Ba2LaNbO6 in C2/m, -1.5% biaxial strain in the (010) plane; PBEsol; volume per atom 15.5 Å³ per atom [experiment: unstrained Ba2LaNbO6 (C2/m): volume = 15.61 Å³/atom (300 K, diffraction)]
zinc blende gallium bismuthide; PBEsol; volume per atom 31.7 Å³ per atom
WMoCo6 in P-6m2, #187, at 2.5 GPa; PET-OMat-S (machine-learned potential); volume per atom 11.4 Å³ per atom
W2GeSi3 in Cmmm, #65, -1% uniaxial strain along [100]; PBEsol; volume per atom 13.7 Å³ per atom
YCd4PO4 in P4/mmm; PET-OMat-S (machine-learned potential); volume per atom 17.0 Å³ per atom
Nb2WMoS8 in P3m1, #156, +1% biaxial strain in the (0001) plane; r2SCAN+D3(BJ); volume per atom 19.0 Å³ per atom
ThCr2Si2-type BaRh2As2; PET-MAD-S 1.6 (machine-learned potential); volume per atom 21.5 Å³ per atom
Au2Cu2In3Sn in Pmm2, #25, -2% biaxial strain in the (010) plane; PET-OMat-S (machine-learned potential); volume per atom 20.1 Å³ per atom
Ga4Al2P5As in Cm, -1% biaxial strain in the (001) plane; GFN1-xTB (tight binding); volume per atom 21.9 Å³ per atom
InGaTe3 in C2/m, #12; SevenNet-l3i5 (machine-learned potential); volume per atom 33.8 Å³ per atom
CuAl7 in C2/m, #12; PBEsol; volume per atom 15.4 Å³ per atom
InBNAs in P3m1, #156; rev-vdW-DF2; volume per atom 16.3 Å³ per atom
SnSiGe2 in P3m1, #156, -0.8% biaxial strain in the (0001) plane; LDA; volume per atom 24.2 Å³ per atom
Ta2TiVC4 in P2/m, #10, +2% biaxial strain in the (001) plane; PBEsol; volume per atom 10.4 Å³ per atom
RbAgBrI in R3m, #160; MACE-MPA-0 (machine-learned potential); volume per atom 35.8 Å³ per atom
Ti2CN in Pmmn, #59, +1.6% uniaxial strain along [010]; GFN1-xTB (tight binding); volume per atom 9.6 Å³ per atom